Calculated properties

[DFT (r2SCAN)] Ta2WTi3 in Amm2, orthorhombic: mass density = 11.11 g/cm3, average nearest-neighbour interatomic distance = 2.743 angstrom, length of lattice vector a = 3.233 angstrom, b-axis length = 4.564 angstrom, c lattice constant = 13.97 angstrom, mean distance d_avg of the 8 nearest atoms from the Ti site = 2.842 angstrom
[DFT (r2SCAN)] CrC in Fm-3m, +1.6% biaxial strain in the (110) plane: mass density = 5.910 g/cm3, average nearest-neighbour interatomic distance = 2.069 angstrom, min. Cr–1NN distance = 2.069 angstrom, distance from Cr to its farthest first-shell neighbor = 2.102 angstrom, strain along the (110) plane normal = -1.671 %
[DFT (r2SCAN)] ordered In0.2Ga0.8P0.6Sb0.4 in R3m, rhombohedral: mass density = 4.908 g/cm3, average nearest-neighbour interatomic distance = 2.465 angstrom, length of lattice vector a = 4.116 angstrom, c lattice constant = 50.52 angstrom, mean distance d_avg of the 4 nearest atoms from the P site = 2.479 angstrom
[DFT (r2SCAN)] ordered Sr2Zn0.5Mg0.5 in P4/mmm, tetragonal: mass density = 3.025 g/cm3, average nearest-neighbour interatomic distance = 3.501 angstrom, length of lattice vector a = 4.058 angstrom, c lattice constant = 14.67 angstrom, mean distance d_avg of the 8 nearest atoms from the Mg site = 3.595 angstrom
[hybrid DFT (HSE06)] Rb2CN2 in C2/m, monoclinic: mass density = 3.324 g/cm3, average nearest-neighbour interatomic distance = 1.920 angstrom, length of lattice vector a = 6.106 angstrom, b-axis length = 6.043 angstrom, c lattice constant = 6.053 angstrom, conventional unit cell angle β = 109.3 °
[DFT (r2SCAN)] InGa3As4 in Pmm2: mass density = 5.374 g/cm3, average nearest-neighbour interatomic distance = 2.476 angstrom, length of lattice vector a = 4.080 angstrom, b-axis length = 8.180 angstrom, c lattice constant = 5.774 angstrom, mean distance d_avg of the 4 nearest atoms from the As site = 2.503 angstrom
[DFT (PBEsol)] CdTe in R3m, rhombohedral: mass density = 5.832 g/cm3, average nearest-neighbour interatomic distance = 2.809 angstrom, length of lattice vector a = 4.588 angstrom, c lattice constant = 67.47 angstrom, mean distance d_avg of the 4 nearest atoms from the Te site = 2.810 angstrom; vs experiment: CdTe (F-43m): density = 5.86 g/cm³ (300 K)
[DFT (r2SCAN)] K2CaCdP2 in P-4m2, tetragonal: mass density = 2.908 g/cm3, average nearest-neighbour interatomic distance = 2.981 angstrom, length of lattice vector a = 4.665 angstrom, c lattice constant = 7.678 angstrom, mean distance d_avg of the 4 nearest atoms from the P site = 2.796 angstrom
[DFT (r2SCAN)] B20 RuGe in P2_13, cubic, under uniaxial strain of -1% in the [110] direction: mass density = 10.13 g/cm3, average nearest-neighbour interatomic distance = 2.446 angstrom, min. Ru–1NN distance = 2.441 angstrom, distance from Ru to its farthest first-shell neighbor = 2.977 angstrom, average transverse strain = 0.291 %
[r²SCAN+D3(BJ)] BiScSb2S6 in R3m, rhombohedral: mass density = 4.780 g/cm3, average nearest-neighbour interatomic distance = 2.661 angstrom, length of lattice vector a = 3.870 angstrom, c lattice constant = 55.42 angstrom, mean distance d_avg of the 6 nearest atoms from the Sc site = 2.633 angstrom
[DFT (PBEsol)] CaV2O6 in C2/m, monoclinic: mass density = 3.019 g/cm3, average nearest-neighbour interatomic distance = 1.777 angstrom, b-axis length = 3.621 angstrom, c lattice constant = 7.172 angstrom, mean distance d_avg of the 4 nearest atoms from the Ca site = 2.328 angstrom; vs experiment: a = 10.049, b = 3.671, c = 7.033 Å (powder XRD, on the paper's own axes)
[DFT (r2SCAN)] YAgTe2 in P-42_1m, tetragonal: mass density = 6.266 g/cm3, average nearest-neighbour interatomic distance = 2.931 angstrom, length of lattice vector a = 7.164 angstrom, c lattice constant = 4.668 angstrom, mean distance d_avg of the 5 nearest atoms from the Te site = 3.007 angstrom; vs experiment: density = 6.45 g/cm³ (tetragonal, AgGdTe2 type, X-ray), a = 7.149, c = 4.593 Å (low-temperature tetragonal, powder XRD)
[DFT (r2SCAN)] Al6AsN5 in P31m, trigonal: mass density = 3.573 g/cm3, average nearest-neighbour interatomic distance = 1.936 angstrom, length of lattice vector a = 5.634 angstrom, c lattice constant = 5.188 angstrom, mean interatomic distance between nitrogen and its 4 nearest neighbouring atoms = 1.921 angstrom, mean interatomic distance between arsenic and its 4 nearest neighbouring atoms = 2.360 angstrom
[DFT (r2SCAN)] Sn7STe6 in R-3m: mass density = 6.218 g/cm3, average nearest-neighbour interatomic distance = 3.128 angstrom, length of lattice vector a = 4.451 angstrom, c lattice constant = 76.03 angstrom, mean distance d_avg of the 6 nearest atoms from the Sn site = 3.146 angstrom
[DFT (r2SCAN)] Ir3PtGe4 in P4/mmm, tetragonal: mass density = 14.94 g/cm3, average nearest-neighbour interatomic distance = 2.676 angstrom, length of lattice vector a = 2.941 angstrom, c lattice constant = 13.65 angstrom, d_avg (Ge site to first-shell neighbours) = 2.840 angstrom
[DFT (r2SCAN)] InGa2AsNSb in P1, triclinic: mass density = 5.990 g/cm3, average nearest-neighbour interatomic distance = 2.201 angstrom, length of lattice vector a = 6.778 angstrom, b-axis length = 6.785 angstrom, c lattice constant = 6.820 angstrom, mean interatomic distance between arsenic and its 4 nearest neighbouring atoms = 2.552 angstrom
[DFT (r2SCAN)] Sr5Se2S2Te in Cm: mass density = 4.230 g/cm3, average nearest-neighbour interatomic distance = 3.045 angstrom, length of lattice vector a = 14.00 angstrom, b-axis length = 6.301 angstrom, c lattice constant = 9.907 angstrom, conventional unit cell angle β = 134.9 °
[DFT (r2SCAN)] SnTaAsO6 in P312, trigonal: mass density = 7.344 g/cm3, average nearest-neighbour interatomic distance = 2.016 angstrom, length of lattice vector a = 5.243 angstrom, c lattice constant = 4.469 angstrom, mean distance d_avg of the 6 nearest atoms from the Ta site = 1.989 angstrom
[DFT (r2SCAN)] SiTeS in I212121: mass density = 3.625 g/cm3, average nearest-neighbour interatomic distance = 2.276 angstrom, length of lattice vector a = 5.751 angstrom, b-axis length = 6.335 angstrom, c lattice constant = 9.443 angstrom, mean interatomic distance between sulfur and its 2 nearest neighbouring atoms = 2.161 angstrom
[DFT (r2SCAN)] MgPt2Al in I4/mmm, tetragonal: mass density = 12.42 g/cm3, average nearest-neighbour interatomic distance = 2.700 angstrom, length of lattice vector a = 4.094 angstrom, c lattice constant = 7.042 angstrom, mean distance d_avg of the 12 nearest atoms from the Al site = 2.765 angstrom
[DFT (r2SCAN)] W3Ru in Pm-3m, cubic: mass density = 17.55 g/cm3, average nearest-neighbour interatomic distance = 2.795 angstrom, length of lattice vector a = 3.953 angstrom, mean distance d_avg of the 12 nearest atoms from the Ru site = 2.795 angstrom
[DFT (r2SCAN)] Ag2TlBiI4Br2 in P1, triclinic: mass density = 5.564 g/cm3, average nearest-neighbour interatomic distance = 2.856 angstrom, length of lattice vector a = 7.544 angstrom, b-axis length = 7.630 angstrom, c lattice constant = 8.373 angstrom, mean distance d_avg of the 6 nearest atoms from the Ag site = 3.193 angstrom
[DFT (r2SCAN)] Ta3Mo in Immm, orthorhombic: mass density = 15.27 g/cm3, average nearest-neighbour interatomic distance = 2.761 angstrom, length of lattice vector a = 3.241 angstrom, b-axis length = 4.635 angstrom, c lattice constant = 9.247 angstrom, d_avg (Ta site to first-shell neighbours) = 2.955 angstrom
[DFT (r2SCAN)] Pb3Si in Pmma, orthorhombic: mass density = 7.543 g/cm3, average nearest-neighbour interatomic distance = 2.791 angstrom, length of lattice vector a = 4.605 angstrom, b-axis length = 4.553 angstrom, c lattice constant = 13.64 angstrom, mean distance d_avg of the 4 nearest atoms from the Pb site = 2.899 angstrom